Formula, Symmetry, Case, Theory, Remark, Result, lab value
tetragonal Os4Ga, "I4/m, tetragonal", -, DFT (PBEsol), -, density of states within about 0.4 eV of the Fermi level 0.959 states/eV per atom, -
MgAu6Ag, P-6m2, -, DFT (r2SCAN), -, density of states within about 0.4 eV of the Fermi level 0.287 states/eV per atom, -
PtTe, R-3m, "Ge substituting for Te, 1 in 14", rMS-RPBEl, -, density of states within about 0.4 eV of the Fermi level 0.432 states/eV per atom, -
1T'-TaTe2, C2/m, "As substituting for Te (site 2 of 3), 1 in 18", rVV10, "doubtful: the cells may differ in a second way, such as a distortion that only some of them made, so their differences needn't come from the stated change", density of states within about 0.4 eV of the Fermi level 0.429 states/eV per atom, -
rhombohedral Cr2Ti3CN4, "R3m, rhombohedral", "tin substituting for titanium (Sn_Ti) (site 3 of 3), 1 in 12", DFT (r2SCAN), -, density of states within about 0.4 eV of the Fermi level 0.287 states/eV per atom; spin polarisation near the Fermi level -6.33 %; net spin moment of the cell 20.15 μB; largest spin moment on one atom 2.489 μB, -
hexagonal V3GaC2, "P63/mmc, hexagonal", -, BEEF-vdW, -, density of states within about 0.4 eV of the Fermi level 0.566 states/eV per atom, -
L12 VPt3, -, "rhodium substituting for platinum (Rh_Pt), 1 in 24", DFT (PBEsol), -, density of states within about 0.4 eV of the Fermi level 1.016 states/eV per atom; spin polarisation near the Fermi level 64.56 %; net spin moment of the cell 9.366 μB; largest spin moment on one atom 1.422 μB, -
tetragonal RuRhCoAl3, "P4mm, tetragonal", -, DFT (PBEsol), -, density of states within about 0.4 eV of the Fermi level 0.432 states/eV per atom, -
rhombohedral Mg4ZrNb3N8, "R-3m, rhombohedral", "neutral nitrogen self-interstitial (N_i), 32-atom cell", hybrid DFT (HSE06), -, density of states within about 0.4 eV of the Fermi level 0.200 states/eV per atom, -
Pd7GaAs2, I4/mmm, -, r²SCAN-L, -, density of states within about 0.4 eV of the Fermi level 0.387 states/eV per atom, -
hexagonal chromium heminitride, -, -, rev-vdW-DF2, -, density of states within about 0.4 eV of the Fermi level 1.089 states/eV per atom, -
orthorhombic Ti5Ge3, "Fmmm, orthorhombic", -, HSE03, -, density of states within about 0.4 eV of the Fermi level 0.834 states/eV per atom, -
hexagonal HfMoN2, "P-6m2, hexagonal", "neutral nitrogen vacancy (V_N) (next to 3 Hf and 3 Mo), 32-atom cell", DFT (PBEsol), -, density of states within about 0.4 eV of the Fermi level 0.398 states/eV per atom, -
Mn3Sn, P63/mmc, -, AM05, -, density of states within about 0.4 eV of the Fermi level 1.329 states/eV per atom; spin polarisation near the Fermi level 31.58 %; largest spin moment on one atom 1.638 μB, "ordered moment = 3 μB (for Mn, by neutron diffraction)"
Y2RhSi3, P63/mmc, -, r²SCAN+SOC, -, density of states within about 0.4 eV of the Fermi level 0.293 states/eV per atom, -
orthorhombic Ti6TaCo5, "Immm, orthorhombic", -, DFT (r2SCAN), -, density of states within about 0.4 eV of the Fermi level 0.705 states/eV per atom; spin polarisation near the Fermi level 27.50 %; largest spin moment on one atom 1.330 μB, -